Calculated properties

W3Mo5 (C2/m) | PBEsol | shortest distance from W to its first shell of neighbours: 2.716 Å | longest distance from W to its first shell of neighbours: 2.729 Å
CoAg3 (R-3m) | MACE-MPA-0 (machine-learned potential) | elastic constant C44: 23.22 GPa | Poisson's ratio (Hill average): 0.355 | longitudinal speed of sound in a polycrystal: 3.817 km/s | transverse speed of sound in a polycrystal: 1.811 km/s | elastic Debye temperature: 238.8 K
tetragonal CrFeHgZn (P4mm), external pressure of 2 GPa | SevenNet-0 (machine-learned potential) (remark: not the ground state) | volume: 14.5 Å³/atom
SrAu5 (P6/mmm), +0.75% uniaxial strain along [0001] | LDA (remark: without LO-TO splitting) | top optical phonon: 208 cm-1
monoclinic NaCrO<sub>2</sub> (C2/m) | PBE | theoretical band gap: 1.76 eV
MoSe<sub>2</sub>, isolated sheet | HSE06@PBE | theoretical smallest direct gap: 1.930 eV
ferroelectric orthorhombic ZrO<sub>2</sub>, biaxial ε<sub>∥</sub> = -1.2%, (100) plane | PET-OMat-S (machine-learned potential) | energy relative to the unstrained cell: 4.224 meV/atom | mean in-plane stress, positive in tension: -4.811 GPa
Ca3ZrOsO7 (I4mm) | PBEsol | net moment: 0.01 μB/atom
trigonal K<sub>2</sub>Sb<sub>2</sub>Al<sub>2</sub>O<sub>7</sub> (P-3m1), shear strain of +1.2% between the [1-100] and [0001] directions | r2SCAN+D3(BJ)-ATM | static permittivity: 7.0
hexagonal MoSeTe (P-6m2) | rev-vdW-DF2 | volume: 22.8 Å³/atom
tetragonal Zn<sub>4</sub>GeSiO<sub>8</sub> (I-4), +3% axial strain in the [100] direction | PBEsol | lattice constant c: 6.471 Å | density: 4.938 g/cm³ | mean distance to the nearest neighbour: 1.780 Å | shortest distance from Ge to its first shell of neighbours: 1.763 Å | longest distance from Ge to its first shell of neighbours: 1.764 Å | mean transverse strain: -1.260 %
PbSnGeTe<sub>4</sub>, isolated sheet | PBE (remark: doubtful) | work function: 5.09 eV
rhombohedral Ge<sub>3</sub>Si<sub>3</sub>N<sub>8</sub> (R3), in the Hf<sub>3</sub>Si<sub>3</sub>N<sub>8</sub> lattice | PBE | mean distance to the nearest neighbour: 1.802 Å | mean distance from the Ge site to its 4 nearest neighbours: 1.943 Å
L12 Cu<sub>3</sub>Ag (Pm-3m) | LDA (remark: doubtful) | mean Fermi velocity: 8.591 10⁵ m/s
orthorhombic GaAl<sub>2</sub>N<sub>3</sub> (C222) | r2SCAN | theoretical smallest direct gap: 3.827 eV; vs lab value: GaAl2N3 (alloy, P63mc): band gap 4.87 eV (film, optical transmittance and reflectance)
tetragonal MnNi<sub>2</sub> (I4/mmm) | PET-OMat-S (machine-learned potential) (remark: without LO-TO splitting) | top optical phonon: 261 cm-1
trigonal ZrTaNb<sub>2</sub>N<sub>4</sub> (P3m1), biaxial ε<sub>∥</sub> = +1.2%, (0001) plane | r2SCAN | volume: 11.2 Å³/atom
wurtzite GaN (P63mc), +2.4% uniaxial strain along [1-100] | PBEsol | energy relative to the unstrained cell: 5.681 meV/atom | uniaxial stress, positive in tension: 6.867 GPa
trigonal MoWC<sub>2</sub> (P3m1) | r2SCAN | volume: 12.5 Å³/atom
tetragonal Mn<sub>4</sub>SeTe<sub>3</sub> (P4mm), biaxial ε<sub>∥</sub> = +1%, (001) plane | rev-vdW-DF2 | strain normal to the (001) plane: -0.893 %
TaS<sub>2</sub>, isolated sheet, biaxially strained in plane by +3% | PET-MAD-S 1.6 (machine-learned potential) (remark: without LO-TO splitting) | top optical phonon: 347 cm-1
Sr2ZrSnO6 (Fm-3m) | B3LYP | theoretical band gap: 6.33 eV
Nb5C2N3 (R-3m), +1% biaxial strain in the (10-10) plane | PET-MAD-S 1.6 (machine-learned potential) | energy relative to the unstrained cell: 2.552 meV/atom | mean in-plane stress, positive in tension: 3.570 GPa
cubic Na<sub>3</sub>GaF<sub>6</sub> (Fm-3m) | r2SCAN | energy of formation: -2.95 eV/atom